Crystal & Symmetry & System & experiment & Theory & Remark & Result \\
\hline
MgCd$_2$SSe$_2$ & Imm2 & - & - & PBEsol & doubtful & hole conductivity effective mass (directional harmonic mean) 0.314 m_e \\
PbBiO2Cl & Cmcm & (110) surface, 20.4 Å film & - & LAK & - & IP 5.5 eV \\
Zr3TaSe8 & R-3m & sheet, 1 layer & - & r²SCAN+D3(BJ) & - & avg. NN distance r$_{NN}$ 2.638 Å; z$_{max}$ − z$_{min}$ of the atomic positions 3.217 Å; cell length a 7.419 Å \\
Ni$_3$ZnAl$_2$ & P4/mmm & (110)-oriented surface, 8.1 Å thick & - & HSE06 & - & average DOS within approximately ±0.2 eV of the Fermi level 0.320 states/eV per atom \\
FrNaLiP & Pmn2$_1$ & - & - & PET-MAD-S 1.6 (machine-learned potential) & - & enthalpy of formation -0.5 eV per atom \\
Ga3AlAsSb3 & P1 & Te substituting for Sb (site 2 of 3), 1 in 12 & - & r²SCAN+rVV10+SOC & doubtful: it includes the strain energy of another functional's geometry & ΔE$_{sub}$ 0.4 eV \\
Ta2Se & P4/nmm & Sb substituting for Ta (13-fold site), 6.25% Sb & - & rev-vdW-DF2 & doubtful: the average over energy may be far from the value at the Fermi level itself, and can even change the other way & average DOS within approximately ±0.4 eV of the Fermi level 0.468 states/eV per atom \\
Cr4SnS8 & F-43m & (110) surface, 10.6 Å film & - & r2SCAN & - & vacuum work function 5.1 eV \\
Zr$_2$WGe$_2$ & P4/mbm & $\mathrm{Hf_{Zr}}$, 1 out of 12 & - & r²SCAN+SOC & doubtful: it includes the strain energy of another functional's geometry & ΔE$_{sub}$ 0.2 eV \\
BaPt$_4$In$_6$ & P$\bar{6}$m2 & $\mathrm{Vac_{In}}^{0}$ (11-fold site), 33-atom supercell & - & SOGGA & - & average DOS within approximately ±0.4 eV of the Fermi level 0.397 states/eV per atom \\
AuSbS$_2$ & P$\bar{1}$ & $\mathrm{Vac_{S}}^{0}$ (site 1 of 2), 32-atom supercell, referenced to the pure elements & - & mBEEF & doubtful: it includes the strain energy of another functional's geometry & E$_f$ 1.3 eV \\
Cs$_6$Ca$_6$SeI$_{17}$ & Cm & - & - & HSE06 & - & calculated largest gap near E$_F$ 2.738 eV; calculated occupied-unoccupied gap 1.797 eV; maximum local spin moment 0.727 Bohr magnetons \\
Rb$_6$BiAsS$_8$ & P$\bar{4}$3m & - & - & MACE-MPA-0+D3(BJ) (machine-learned potential) & - & highest Γ-point phonon frequency of the simulation cell 362.6 1/cm \\
In$_2$AlN$_3$ & Cm & - & - & r2SCAN & - & cell length a 12.53 Å; b-axis length 3.380 Å; c 8.082 Å \\
CeSF & P4/nmm & - & a = 3.993, c = 6.95 Å & PBEsol & - & cell length a 3.886 Å; c 6.899 Å \\
TiRh2Al & I4/mmm & (100) surface, 4.1 Å film & - & mBEEF & doubtful: it includes the strain energy of another functional's geometry & γ$_{surf}$ 2.2 J m⁻² \\
Sr$_2$Ta$_2$O$_7$ & C2/m & $\mathrm{Cl_{O}}$ (3-fold site), 1 out of 21 & - & r2SCAN & doubtful: differences from other cells or methods may come from unequal k-meshes, smearings or other settings & maximum local spin moment 0.233 Bohr magnetons \\
NiBiTe & P3m1 & (11$\bar{2}$0)-oriented surface, 16.0 Å thick & - & SG4 & - & calculated bandgap 0.0 eV \\
AgSn2Bi & P21/m & - & - & PBEsol & - & lowest q = 0 optical phonon frequency ν$_{opt}$ (minus sign if imaginary) 32.03 1/cm \\
CaNiSi2 & P63/mmc & (11-20) surface, 5.8 Å film & - & SevenNet-0 (machine-learned potential) & - & γ$_{surf}$ 0.8 J m⁻² \\
PdAl & P213 & Ru substituting for Pd, 1 in 16 & - & PBEsol & - & ΔE$_{sub}$ 1.1 eV \\
BaYCo$_4$P$_4$ & P4/mmm & (101)-oriented surface, 14.1 Å thick & - & HSE06 & - & average DOS within approximately ±0.2 eV of the Fermi level 0.260 states/eV per atom \\
TiNbSi & P31m & $\mathrm{Mo_{Ti}}$, 1 out of 9 & - & optB88-vdW & - & average DOS within approximately ±0.4 eV of the Fermi level 0.786 states/eV per atom \\
Cs$_3$As$_2$Cl$_9$ & P$\bar{3}$m1 & $\mathrm{Vac_{Cs}}^{0}$ (site 2 of 2), 28-atom supercell, referenced to the pure elements & - & PET-OMat-S (machine-learned potential) & - & E$_f$ 4.1 eV \\